r2SCAN+rVV10 run on Li4GeTeSe3 (Pmn21, orthorhombic) finished: volume = 23.8 Å³/atom
r2SCAN+D4 run on Bi2O3 (P2/c) finished: volume = 16.4 Å³/atom; vs experimental value: Bi2O3 (P-421c): volume 16.88 Å³/atom (diffraction)
r2SCAN+rVV10 run on MgBeSn2As4 (I-4) finished: bulk modulus = 62 GPa
DFT (r2SCAN) run on Sr2GdOsO6 (C2/m), (111) surface finished: adsorption energy of CO on a metal or metalloid ion = -1.57 eV
DFT (r2SCAN) run on KC6Sb3 (P-3m1, trigonal) finished: density = 4.24 g/cm³, energy above competing phases = 67 meV/atom, states at Fermi level = 0.40 per eV per atom
DFT (r2SCAN) run on NbNiSi (Pnma, orthorhombic) finished: volume = 13.4 Å³/atom
DFT (r2SCAN) run on HfTiMo (P3m1, trigonal), (10-11) facet finished: surface energy = 2.14 J/m2
DFT (r2SCAN) run on Sr4AgO4(O2) (C2/c) finished: largest atomic moment = 0.35 μB, magnetisation = 0.00 T, lead of parallel spins over the best other order = -7 meV per magnetic atom
DFT (r2SCAN) run on NaCaPr6Ni16In16 (C2/m), (001) surface (remark: on the NaCa side of (001), C next to Ca, In and Ni, O to Ca, In and Na) finished: barrier to splitting gaseous CO in r2SCAN = 0.07 eV, barrier to splitting adsorbed CO in r2SCAN = 1.56 eV, transition-state energy for splitting CO in r2SCAN = 0.07 eV
DFT (r2SCAN) run on K2Mg2(SO4)3 (P213) finished: computed band gap = 6.54 eV
DFT (r2SCAN) run on BeGaAlGeN4 (Pc) finished: formation energy = -0.93 eV/atom
DFT (r2SCAN) run on Sc9Hf11C4N16 (C2/m) finished: bulk modulus = 245 GPa
DFT (r2SCAN) run on Nb4O9(O2) (P1, triclinic) finished: density = 5.30 g/cm³, cohesive energy = 6.39 eV/atom
DFT (r2SCAN) run on Fe9GaGe2 (I4/mmm, tetragonal) finished: volume = 12.1 Å³/atom
hybrid DFT (HSE06) run on Na2Pb2(SO4)3 (I213, cubic) finished: computed least direct gap = 6.01 eV
hybrid DFT (HSE06) run on SrLu2Ga2OS6 (P312, trigonal) finished: computed least direct gap = 3.24 eV